Calculated properties

TPSS predicts that SnSi3 in P-4m2 has an enthalpy of formation of 0.14 eV per atom.

DFT (PBEsol) gives O8Rb3V in I-42m an enthalpy of formation of -1.39 eV per atom.

DFT (PBEsol) gives HfO4Sn in I4_1/amd an enthalpy of formation of -2.46 eV per atom.

RPBE gives Al5TaTi2 in P4/mmm an enthalpy of formation of -0.35 eV per atom.

PET-MAD-S 1.6 (machine-learned potential) gives BSiW2 in P-6m2 an enthalpy of formation of -0.10 eV per atom.

DFT (PBEsol) predicts that La3NSc in Pm-3m has an enthalpy of formation of -0.54 eV per atom.

PET-OMAD-S (machine-learned potential) gives LuRbSe2 in R-3m an enthalpy of formation of -1.56 eV per atom.

DFT (PBE) gives CNbSiW in P3m1 an enthalpy of formation of -0.15 eV per atom.

DFT (PBE) gives NiCu3 in P-6m2 (remark: doubtful: it includes the strain energy of another functional's geometry) an enthalpy of formation of 0.04 eV per atom.

DFT-LDA predicts that BCaGeH in P3m1 has an enthalpy of formation of -0.42 eV per atom.

MS2 gives In3Pd2 in P-3m1 an enthalpy of formation of -0.53 eV per atom. In the lab, In3Pd2 (P-3m1) shows a formation enthalpy of -285 kJ/mol (at 300 K, by direct drop calorimetry).

DFT (PBE) gives CuLaSi in P6_3/mmc an enthalpy of formation of -0.59 eV per atom.

DFT (PBE) predicts that CHfNTi in P4/mmm has an enthalpy of formation of -1.43 eV per atom.

r2SCAN meta-GGA predicts that Ag2In3 in P-3m1 has an enthalpy of formation of 0.00 eV per atom.

vdW-DF-C09 gives CNaOP in R3m an enthalpy of formation of -0.50 eV per atom.

r2SCAN meta-GGA gives CLaRu in P4/nmm an enthalpy of formation of -0.11 eV per atom.